{"formula": "Co₇Al₈", "sg": "P4/m, no. 83", "xc": "BEEF-vdW", "mass per unit volume [g/cc]": 5.83, "N(EF) [per eV per atom]": 0.43}
{"formula": "rock-salt CaSe", "sg": "Fm-3m", "measured": "bulk modulus = 51 GPa (equation of state)", "xc": "DFT (r2SCAN)", "B0 [GPa]": 52}
{"formula": "LaAlSi₃", "sg": "I4mm, no. 107", "case": "ISPIN = 1", "xc": "DFT (r2SCAN)", "mass per unit volume [g/cc]": 4.18, "cohesion energy [eV atom⁻¹]": 4.56, "N(EF) [per eV per atom]": 0.35}
{"formula": "NdCu₃Al₂", "sg": "Cmmm, no. 65", "xc": "DFT (r2SCAN)", "mass per unit volume [g/cc]": 6.60, "signed distance to the hull of all other phases (positive above) [meV per atom]": -8, "N(EF) [per eV per atom]": 0.41}